Computed values

compound; symmetry; functional; volume [Å³ per atom]; experimental value
α-Fe2O3; R-3c, rhombohedral; GGA-PBE; 11; volume 10.06 Å³/atom (diffraction)
SbO2F; Pnnm, orthorhombic; r²SCAN+rVV10; 12; -
MoNbEu2N4; P2/m, monoclinic; GGA-PBE; 13; -
MgYAsSe; R3m, rhombohedral; HSE; 23; -